Within rigid-ion Morse (force field), MgZnO2 (P-6m2) is found to have a V/N of 11 Å³ per atom.
Within PBE, NaMnP (P4/nmm, no. 129) is found to have a lattice parameter a of 3.755 Å, a c-axis lattice parameter of 7.083 Å, a density of 3.621 g/cm3 and a mean nearest-neighbour distance of 2.502 Å. When it is measured, a = 4.086, c = 6.884 Å (neutron powder diffraction) and the density is 3.13 g/cm³ (Cu2Sb type, measured density).
Within revPBE, Ga3NP2 (P3m1) is found to have a V/N of 18 Å³ per atom.
Sc₂BC₂ (I4/mmm, no. 139) was studied in SevenNet-0 (machine-learned potential), where its E_form equals -0.7 eV/atom.
Within r2SCAN, ordered Ta₀.₄Nb₀.₆C (Amm2, no. 38) (constrained to the Ta₂Nb₃N₅ lattice) is found to have a density of states N(E) averaged over approximately EF ± 0.2 eV of 0.716 states/eV per atom.
Within PBEsol, HfTaNbC₃ (P3̄m1, no. 164) (P3̄m1-type order, 0% pairs of dissimilar atoms) (remark: doubtful: it includes the strain energy of another functional's geometry) is found to have an energy difference ΔE with respect to the P3m1 ordered configuration of 17.64 meV atom⁻¹.
anti-CdCl2-type Cs₂O (R3̄m, no. 166) (+2% equibiaxial strain in (0001), other strain components zero) was studied in HSE06, where its calculated direct band gap equals 2.436 eV. When unstrained Cs2O (R-3m) is measured, the smallest direct gap is 2.2 eV (powder, 4.2 K, optical absorption).
Zn₃SeTe₂ (P3m1, no. 156) (under biaxial strain of +2% in the (0001) plane) was studied in LDA, where its conduction-band effective mass equals 0.07 m_e.